Calculated properties

According to EAM (force field), Ag₂Au₅Pd₂ [C2/m] has a volume of 16 Å³/atom.
According to CHGNet 0.3.0 (machine-learned potential), TiCeGe [P4/nmm] has a volume of 22 Å³/atom.
According to SevenNet-l3i5 (machine-learned potential), NiZrSi₂ [Cmcm] has a volume of 15 Å³/atom.
At the r²SCAN level, Sc₄CTeS [Imma] shows a volume of 22 Å³/atom.
According to GGA-PBEsol, ScCo [Pm-3m] has a volume of 14 Å³/atom. In experiments on it, the volume is 15.55 Å³/atom (diffraction).
According to HISS, ZnGeSbP [I212121] has a volume of 24 Å³/atom.
According to PET-MAD-S 1.6 (machine-learned potential), Hg₄Mg₂Se₅S [P1] has a volume of 28 Å³/atom.
At the HSE level, ZrSnO4 [C2/c] shows a volume of 11 Å³/atom.
According to r²SCAN, CrTi₄N₄ [I4/m] has a volume of 10 Å³/atom.
At the r²SCAN level, Li₃PO₄ [I-42m] shows a volume of 9 Å³/atom. Experimentally, Li3PO4 (Pnma) has a volume of 9.89 Å³/atom (diffraction).
At the r²SCAN level, ScYAsSb [R3m] shows a volume of 25 Å³/atom.
At the GGA-PBEsol level, Ga₃ZnIr₂Fe₄Ru₂Ti₄ [Fmm2] shows a volume of 13 Å³/atom.
According to WC, Hg₂Mg₂TeSe₃ [Pm] has a volume of 28 Å³/atom.
At the r²SCAN level, In₄Au₄Te₃Se₅ [P1] shows a volume of 31 Å³/atom.
At the GGA-PBEsol level, Al₅Ni₂Rh₂Ir [P4/mmm] shows a volume of 13 Å³/atom.
According to r²SCAN, Mo₄NbTa₃ [Im-3m] has a volume of 17 Å³/atom.
According to HSE, GaIn₂P₂Sb [Imm2] has a volume of 27 Å³/atom.
At the GGA-PBEsol level, GaAl₃In₆P₁₀ [C2] (remark: doubtful: it relaxed to a cell whose proportions differ from the given one's by over 8%) shows a volume of 23 Å³/atom.
According to MACE-MPA-0+D3(BJ) (machine-learned potential), BiAsSe₂Te [C2/m] has a volume of 27 Å³/atom.
At the r²SCAN level, Bi₂Ag₃CuO₈ [P-1] shows a volume of 13 Å³/atom.
According to r²SCAN, CaZnAsH [Cmc21] has a volume of 18 Å³/atom.
At the r²SCAN level, Ga₃IrZrHf [R3m] shows a volume of 17 Å³/atom.
According to HSE, TlKO₂ [R-3m] has a volume of 16 Å³/atom.
According to r²SCAN, Ag2InGaGeO6 [C2] has a volume of 14 Å³/atom.
At the r²SCAN level, Ge2Si2C [Cm] shows a volume of 17 Å³/atom.
According to r²SCAN, Al₄NiCuPt₄Ru₆ [I4/mmm] has a volume of 14 Å³/atom.
At the PET-OMAD-S (machine-learned potential) level, Zr₄N₃ [Cmmm] shows a volume of 14 Å³/atom.
According to PBEsol+D3(BJ), K₄Si₂As₃P [Cm] has a volume of 27 Å³/atom.
At the GGA-PBEsol level, Co7Ga3 [C2/m] shows a volume of 11 Å³/atom.
At the GGA-PBEsol level, IrLa₆Te₂ [P-62m] shows a volume of 29 Å³/atom.
According to r²SCAN, CuZn₃MnZr [R3m] has a volume of 15 Å³/atom.
At the GGA-PBEsol level, Ag₃Cs₃As₂ [R-3m] shows a volume of 32 Å³/atom.